Simulation summary

Task: estimate the r2SCAN+rVV10 result for BiTa6O10(AsO4)5 (space group P2).
Answer: bulk modulus 86 GPa

Task: estimate the DFT-r2SCAN result for Ti2W2AlC3 (space group P6_3/mmc).
Answer: bulk modulus 254 GPa

Task: estimate the DFT-HSE06 result for WSeS (space group Pnnm).
Answer: computed band gap 1.43 eV
Experiment gives WSeS (P3m1) an optical gap of 1.9 eV (film, 1 layer, 0 K, photoluminescence).

Task: estimate the DFT-PBEsol result for the (100) surface of ScTi2Al3 (space group Cmmm).
Answer: work function 3.95 eV

Q: What does r2SCAN+rVV10 give for KSc21Te32 (space group P2/m)?
A: The magnetic moment is 0.00 μB per atom.

Q: What does DFT-r2SCAN give for RuGa2Al4 (space group Cmcm)?
A: The formation energy is -0.28 eV per atom.

Task: estimate the r2SCAN+rVV10 result for the (100) face of K2LiGdH6 (space group Fm-3m).
Answer: surface energy 0.36 J/m²

Task: estimate the DFT-r2SCAN result for the (010) face of Hf3NiPt2 (space group Cmcm) (no spin).
Answer: surface energy 1.80 J/m²

Task: estimate the DFT-r2SCAN result for Hf5Si3 (space group I4/mcm).
Answer: magnetic moment 0.00 μB per atom

Q: What does r2SCAN+rVV10 give for Gd4IrTe3 (space group R-3m)?
A: The density is 8.78 g/cm³, the energy above competing phases is 59 meV/atom, the cohesive energy is 5.42 eV/atom and the states at Fermi level is 0.55 per eV per atom.

Task: estimate the DFT-r2SCAN result for the (010) face of wolframite-type ScTaO4.
Answer: ionization energy 7.29 eV

Task: estimate the DFT-HSE06 result for CaBi2Se4 (space group R-3m).
Answer: computed least direct gap 1.31 eV and computed band gap with spin-orbit coupling 0.56 eV

Q: What does DFT-HSE06 give for Eu4WO7 (space group P2_1)?
A: The computed least direct gap is 0.94 eV, the density is 8.09 g/cm³ and the energy above competing phases is 46 meV/atom.

Q: What does DFT-r2SCAN give for the (0001) face of Hf2Zr4Pb3C4 (space group P-6m2)?
A: The work function is 4.85 eV.

Q: What does DFT-r2SCAN give for Sc3ON2 (space group P6_3/mmc)?
A: The density is 4.36 g/cm³, the energy above competing phases is 65 meV/atom, the cohesive energy is 6.62 eV/atom and the states at Fermi level is 0.19 per eV per atom.

Q: What does r2SCAN+rVV10 give for Cs2(SH)(SeH) (space group P4/m)?
A: The computed band gap is 3.55 eV.

Q: What does DFT-r2SCAN give for ScAu2 (space group I4/mmm)?
A: The shear modulus is 51.8 GPa and the Young's modulus is 137 GPa.

Q: What does r2SCAN+rVV10 give for the (011) face of C4N4S3 (space group Pbcn)?
A: The surface energy is 0.19 J/m².

Task: estimate the DFT-r2SCAN result for Pb2Si15O32 (space group P1).
Answer: formation energy -2.85 eV per atom

Task: estimate the r2SCAN+rVV10 result for KYZn4P4 (space group P-3m1).
Answer: shear modulus 43 GPa and Young's modulus 107 GPa

Q: What does the study of doping limits (r2SCAN+rVV10, against HSE06's band edges) give for Zr2Si2Te4Se3 (space group P-1)?
A: The n-type doping limit below the conduction-band bottom is -1.58 eV.

Q: What does DFT-r2SCAN give for BaZnO2 (space group Pnma)?
A: The density is 6.15 g/cm³ and the cohesive energy is 4.50 eV/atom.

Q: What does DFT-r2SCAN give for the (010) face of Nd7ThRu8O24 (space group Pm)?
A: The surface energy is 1.60 J/m².

Task: estimate the DFT-r2SCAN result for PrSbTe (space group P4/nmm) (face: (0 0 1)).
Answer: mean surface energy of the equilibrium shape 0.47 J/m², share of the equilibrium shape on its main form of face 48 %, flatness of the equilibrium shape 1.63, elongation of the equilibrium shape 1, sphericity of the equilibrium shape 0.87 and formation energy of a 5 nm particle -1.259 eV per atom

Q: What does DFT-r2SCAN give for PdHf7O16 (space group Cc)?
A: The formation energy is -3.32 eV per atom.

Q: What does DFT-r2SCAN give for Tb4MgNi (space group F-43m) (remark: 4f moments left out)?
A: The magnetic moment is 0.00 μB per atom.

Q: What does DFT-r2SCAN give for Be2GeSiAs4 (space group I-4)?
A: The computed least direct gap is 1.42 eV.

Task: estimate the r2SCAN+D4 result for BiHgO2I (space group P4mm).
Answer: density 8.09 g/cm³

Task: estimate the DFT-r2SCAN result for the (101) face of K2Cr4O13 (space group P2_1/c) (no spin).
Answer: surface energy 0.14 J/m²

Task: estimate the DFT-r2SCAN result for Ti6TaRu7 (space group R-3).
Answer: volume 14.6 Å³ per atom

Task: estimate the DFT-r2SCAN result for Co3Al3Si (space group R-3m).
Answer: volume 12.4 Å³ per atom

Task: estimate the DFT-r2SCAN result for Ni4Cu4Bi3Sb (space group Fm-3m).
Answer: density 10.30 g/cm³, energy above competing phases 69 meV/atom, cohesive energy 3.61 eV/atom and states at Fermi level 0.60 per eV per atom